Simulation summary

formula, space group, theory, result, observed
infinite-layer FeSrO2, P4/mmm, "r2SCAN linear response, Monte Carlo", Néel temperature by linear response 427 K, "Néel temperature = 473 K (by neutron diffraction and Mössbauer spectroscopy, on a powder)"
Ga6Co7Ge2, R-3m, r2SCAN meta-GGA, net magnetic moment 0.26 μB/atom, -
AlPdReTi, F-43m, r2SCAN meta-GGA, bulk modulus 208 GPa, -
NiFr2Cl4, Cmcm, r2SCAN+U, calculated least direct gap 3.21 eV, -
Na5V3O8, F222, r2SCAN meta-GGA, largest atomic moment 1.17 μB; magnetisation 0.28 T; lead of parallel spins over the best other order 9 meV per magnetic atom, -
MoLuF6, P4/m, r2SCAN meta-GGA, largest atomic moment 1.71 μB; magnetisation 0.00 T; lead of parallel spins over the best other order -45 meV per magnetic atom, -
Ir4CaB4, P42/n, DFT (PBE), density 12.19 g/cm³; energy above competing phases -14 meV/atom; cohesive energy 6.74 eV/atom; states at Fermi level 0.54 per eV per atom, -
BiAu3I6, P312, r2SCAN+rVV10, density 7.00 g/cm³; energy above competing phases 37 meV/atom; cohesive energy 2.46 eV/atom, -
Be3BaTe4, Ama2, r2SCAN+rVV10, density 5.06 g/cm³; energy above competing phases 89 meV/atom; cohesive energy 3.77 eV/atom, -
Li2CrO4, I-42d, r2SCAN+U, volume 11.5 Å³/atom, Li2CrO4 (R-3): volume = 12.68 Å³/atom (diffraction)
PtGdLaTe3, Cmcm, r2SCAN meta-GGA, net magnetic moment 0.00 μB/atom, -
stibnite Sb2S3, Pnma, DD-RSH-CAM with spin-orbit coupling, calculated excess of the least direct gap over the band gap by DD-RSH-CAM 0.08 eV, -
VNb4Rb5O15, P1, r2SCAN+rVV10, volume 15.4 Å³/atom, -
Li5Rb2B7O14, Ama2, r2SCAN meta-GGA, electronic permittivity by r2SCAN 2.44, -
Ti4CrRbO10, Cm, r2SCAN meta-GGA, largest atomic moment 2.37 μB; magnetisation 0.17 T; lead of parallel spins over the best other order 0.0 meV per magnetic atom, -
Ca2Si, Fm-3m, DFT (PBEsol), net magnetic moment 0.00 μB/atom, -